We ran r²SCAN on La2Pt (Pnma, #62) and found that its volume is 28.9 Å³ per atom.
When (SCl3)(AsF6) (P6_3, #173) is calculated with r2SCAN+D4, the volume is 20.0 Å³ per atom.
When Li5PrO4 (I-4, #82) is calculated with r²SCAN, the volume is 9.6 Å³ per atom.
We ran r2SCAN+U+rVV10 on spinel CdMn2O4 and found that its volume is 11.9 Å³ per atom.
We ran GGA-PBE on epsilon-Ag2V4O11 (C2/m, #12) and found that its volume is 12.6 Å³ per atom. As measured, it has a volume of 12.13 Å³/atom (diffraction).
We ran r²SCAN on KV3Sb5 (P6/mmm, #191) and found that its volume is 26.7 Å³ per atom.
We ran r2SCAN+rVV10 on Cs2BeSiO4 (Cm, #8) and found that its volume is 17.7 Å³ per atom.
When Rb2CrCl4 (P21/c) is calculated with r2SCAN+rVV10, the volume is 29.6 Å³ per atom. In experiments on Rb2CrCl4 (I4/mmm), the volume is 29.78 Å³/atom (diffraction).
When RbLuTa2O7 (R3) is calculated with r²SCAN, the volume is 20.1 Å³ per atom.
We ran r2SCAN+rVV10 on MnS (P6_3/mmc, #194) and found that its volume is 16.8 Å³ per atom. As measured, MnS (F-43m) has a volume of 21.95 Å³/atom (diffraction).
When RbAu3P6 (P2/m, #10) is calculated with r²SCAN, the volume is 23.7 Å³ per atom.
When Tl2PdBr6 (Fm-3m, #225) is calculated with r2SCAN+rVV10, the volume is 29.1 Å³ per atom.
When LaPt4Cd (P6_3mc, #186) is calculated with r²SCAN, the volume is 18.9 Å³ per atom.
We ran GGA-PBE on Mg2FeTiO6 (R3, #146) and found that its volume is 10.1 Å³ per atom.
When cubic perovskite RbPbF3 is calculated with r²SCAN, the volume is 22.1 Å³ per atom.
We ran r²SCAN on KWSbO6 (C2) and found that its volume is 13.8 Å³ per atom.